## SrAg2S2 (P-3m1)
DFT (PBEsol) results
remark: without LO-TO splitting
maximum zone-center phonon frequency (no LO-TO splitting): 261 1/cm

## Rb2TeCl4I2 (#87)
DFT (PBEsol) results
volume: 35.1 Å³ per atom

## KAuSe (Cmcm)
DFT (PBEsol) results
remark: doubtful: it relaxed to a cell whose proportions differ from the given one's by over 8%
E_f: -0.65 eV atom⁻¹

## Ba2Hg (#139)
HSE06 hybrid DFT results
remark: without LO-TO splitting
maximum zone-center phonon frequency (no LO-TO splitting): 84 1/cm

## SrIn2I4 (#12), at 4 GPa
r2SCAN meta-GGA results
D_calc: 5.615 g/cc
mean NN distance: 3.180 Å
smallest first-neighbour distance of indium: 3.135 Å
maximum first-shell bond length around indium: 3.691 Å
relative volume variation: -21.48 %

## Hf4SnPN2 (#187)
r2SCAN meta-GGA results
electronic density of states near the Fermi level (within about 0.2 eV): 0.272 states/eV per atom

## Nb2Ru2CN (#6)
r2SCAN meta-GGA results
average Nb-site bond length (3 nearest neighbors): 2.140 Å

## Hf2CuGa (#225)
r2SCAN meta-GGA results
λ_e-ph: 0.194
mean free path of electrons at room temperature: 8.268 nm

## Ca2PCl (#166)
DFT (PBEsol) results
remark: without LO-TO splitting
maximum zone-center phonon frequency (no LO-TO splitting): 276 1/cm

## ordered ZrSe1.5Te0.5 (#187), on the lattice of Nb2Se3Te
rVV10 results
electronic density of states near the Fermi level (within about 0.4 eV): 0.588 states/eV per atom

## SrTeSO6 (#146)
HSE06+D3 results
highest Γ-point phonon frequency of the simulation cell: 1239 1/cm

## In3BSbAs3 (Amm2)
optPBE-vdW results
calculated band gap E_g: 0.00 eV

## Ba4Po3S (Pm-3m)
r2SCAN+D3(BJ)-ATM results
lowest optical phonon frequency at Γ (imaginary shown as negative): -36.97 1/cm
mean high-frequency relative permittivity: 5.675
directionally averaged long-wavelength refractive index: 2.382
birefringence (n_e − n_o): 0.000

## YPd2Ga (#225)
r2SCAN-L results
electronic density of states near the Fermi level (within about 0.2 eV): 0.513 states/eV per atom
⟨v_F⟩: 6.545 10⁵ m/s

## Sr2SeBr2 (#12)
rVV10 results
calculated band gap E_g: 3.26 eV

## ordered AlP0.5Sb0.5 (#12)
DFT (PBEsol) results
remark: without LO-TO splitting
maximum zone-center phonon frequency (no LO-TO splitting): 311 1/cm

## BiFeO3 (Pm)
HSE06 hybrid DFT results
remark: not the ground state
calculated band gap E_g: 2.85 eV

## MgO (P42/mnm), -1.5% uniaxial strain along [110]
SCAN+rVV10 results
E_strain: 1.529 meV atom⁻¹
applied uniaxial stress (σ > 0 for tension): -2.053 GPa

## Hf2CAl (#160)
r2SCAN meta-GGA results
E_f: -0.76 eV atom⁻¹

## zinc-blende CdSe (F-43m)
DFT (PBEsol) results
volume: 28.2 Å³ per atom
experimental value: CdSe (P63mc): volume 28.05 Å³/atom (diffraction)

## In4GaP2Sb3 (R3m), +1.6% biaxial strain in the (0001) plane
PBE0-1/3 results
volume: 30.2 Å³ per atom

## K2GeSeTe (#11)
r2SCAN meta-GGA results
D_calc: 3.256 g/cc
mean NN distance: 2.836 Å
lattice parameter a: 8.871 Å
b: 4.326 Å
c: 9.711 Å
β (conventional cell): 102.0 deg

## MgHgZnSSe2 (Cc)
DFT (PBEsol) results
remark: doubtful
mean high-frequency relative permittivity: 7.279
directionally averaged long-wavelength refractive index: 2.698

## Pb2ZnO2Br2 (#12)
DFT-LDA results
volume: 20.1 Å³ per atom